When NbZr2CN2 [Immm] (at the lattice parameters of Ti2NbCN2) is calculated with DFT (PBEsol), the density of states within about 0.2 eV of the Fermi level is 0.283 states/eV per atom.
We ran DFT (PBEsol) on Fe7Co [Im-3m] (-1.2% biaxial strain in the (001) plane) and found that its density of states within about 0.2 eV of the Fermi level is 0.868 states/eV per atom, its spin polarisation near the Fermi level is 28.89 %, its largest spin moment on one atom is 2.332 μB and its mean in-plane stress, positive in tension is -3.776 GPa.
When TaNbCr4 [F-43m] is calculated with WC, the density of states within about 0.2 eV of the Fermi level is 1.088 states/eV per atom.
When T′-phase neodymium cuprate is calculated with PBEsol+U+D4, the density of states within about 0.2 eV of the Fermi level is 1.166 states/eV per atom, the spin polarisation near the Fermi level is 93.07 % and the largest spin moment on one atom is 2.855 μB. In the lab, it shows an ordered moment of 1.3 μB (for Nd, roughly, at 0.4 K, by neutron scattering, on a single crystal).
We ran r2SCAN meta-GGA on SnAg2Au [P-6m2] (remark: doubtful) and found that its density of states within about 0.2 eV of the Fermi level is 0.315 states/eV per atom and its mean Fermi velocity is 10.76 10⁵ m/s.
When Li2Be2CTe [P4mm] (at 15 GPa) is calculated with DFT (PBE), the density of states within about 0.2 eV of the Fermi level is 0.170 states/eV per atom.
We ran r2SCAN meta-GGA on Hf3Ge2 [P4/mbm] (uniaxial strain ε = +1.2% along [110]) and found that its density of states within about 0.2 eV of the Fermi level is 0.602 states/eV per atom, its energy relative to the unstrained cell is 1.637 meV/atom and its uniaxial stress, positive in tension is 2.357 GPa.
When SnIn3Ag3Sb [Pmm2] (uniaxial strain ε = -1.2% along [010]) is calculated with vdW-DF-cx, the density of states within about 0.2 eV of the Fermi level is 0.362 states/eV per atom.
When fcc titanium ((110)-plane biaxial strain: +3%, cell clamped out of plane) is calculated with DFT-LDA, the density of states within about 0.2 eV of the Fermi level is 1.883 states/eV per atom and the mean Fermi velocity is 3.161 10⁵ m/s.
We ran RPBE on a sheet of CuGaAsCl (on the lattice of CuScAsCl) and found that its density of states within about 0.2 eV of the Fermi level is 0.570 states/eV per atom.
When Cu2Co3 [C2/m] is calculated with DFT (PBEsol), the density of states within about 0.2 eV of the Fermi level is 1.032 states/eV per atom, the spin polarisation near the Fermi level is -68.23 % and the largest spin moment on one atom is 1.616 μB.
When TiGeSi [C2/c] (uniaxial strain ε = +1% along [100]) is calculated with r2SCAN meta-GGA, the density of states within about 0.2 eV of the Fermi level is 0.337 states/eV per atom.
We ran GFN1-xTB (tight binding) on MoTiS3 [P21/m] ((001) biaxial strain, ε = -1.5%) (remark: doubtful: it relaxed to a cell whose proportions differ from the given one's by over 8%) and found that its density of states within about 0.2 eV of the Fermi level is 2.124 states/eV per atom, its energy relative to the unstrained cell is 1.979 meV/atom and its mean in-plane stress, positive in tension is -1.254 GPa.
When molybdenum phosphide [P-6m2] is calculated with r2SCAN meta-GGA, the density of states within about 0.2 eV of the Fermi level is 0.372 states/eV per atom and the mean Fermi velocity is 6.404 10⁵ m/s.
When VTiSi4 [Amm2] ((010)-plane biaxial strain: +2.4%, cell clamped out of plane) is calculated with DFT (PBEsol), the density of states within about 0.2 eV of the Fermi level is 0.534 states/eV per atom, the energy relative to the unstrained cell is 15.49 meV/atom and the mean in-plane stress, positive in tension is 7.468 GPa.
We ran r2SCAN meta-GGA on Ti5Se4 [I4/m] ((001) biaxial strain, ε = -0.75%) and found that its density of states within about 0.2 eV of the Fermi level is 0.682 states/eV per atom, its energy relative to the unstrained cell is 1.163 meV/atom and its mean in-plane stress, positive in tension is -1.479 GPa.
When Pd2Co3 [R-3m] is calculated with DFT-LDA, the density of states within about 0.2 eV of the Fermi level is 1.033 states/eV per atom, the spin polarisation near the Fermi level is -66.98 % and the largest spin moment on one atom is 1.861 μB.
We ran vdW-DF on diplatinum silicide [I4/mmm] ((110) biaxial strain, ε = +1.2%) and found that its density of states within about 0.2 eV of the Fermi level is 0.260 states/eV per atom, its mean Fermi velocity is 10.47 10⁵ m/s, its energy relative to the unstrained cell is 5.522 meV/atom and its mean in-plane stress, positive in tension is 4.139 GPa.
We ran MS2 on NbSF2 [P4/mmm] ((001)-plane biaxial strain: -4.5%, cell clamped out of plane) and found that its density of states within about 0.2 eV of the Fermi level is 0.382 states/eV per atom, its mean Fermi velocity is 5.764 10⁵ m/s, its energy relative to the unstrained cell is 81.04 meV/atom and its mean in-plane stress, positive in tension is -16.60 GPa.
When PdPtGeSi [Pm] is calculated with r2SCAN meta-GGA, the density of states within about 0.2 eV of the Fermi level is 0.271 states/eV per atom.
When TiZr3Si4 [Pm] (uniaxial strain ε = -2% along [010]) is calculated with DFT-LDA, the density of states within about 0.2 eV of the Fermi level is 0.301 states/eV per atom.
We ran DFT (PBE) on CuNi [C2/m] (shear strain of +3.6% between the [001] and [010] directions) and found that its density of states within about 0.2 eV of the Fermi level is 1.077 states/eV per atom, its mean Fermi velocity is 2.368 10⁵ m/s, its spin polarisation near the Fermi level is -39.65 %, its largest spin moment on one atom is 0.194 μB, its energy relative to the unstrained cell is 3.535 meV/atom and its shear stress is 2.765 GPa.
When Mn2ScSb2 [P-3m1] is calculated with r2SCAN meta-GGA, the density of states within about 0.2 eV of the Fermi level is 0.608 states/eV per atom and the largest spin moment on one atom is 3.859 μB.
When Ru2RhTa [P4/mmm] is calculated with BLYP, the density of states within about 0.2 eV of the Fermi level is 0.947 states/eV per atom and the mean Fermi velocity is 4.820 10⁵ m/s.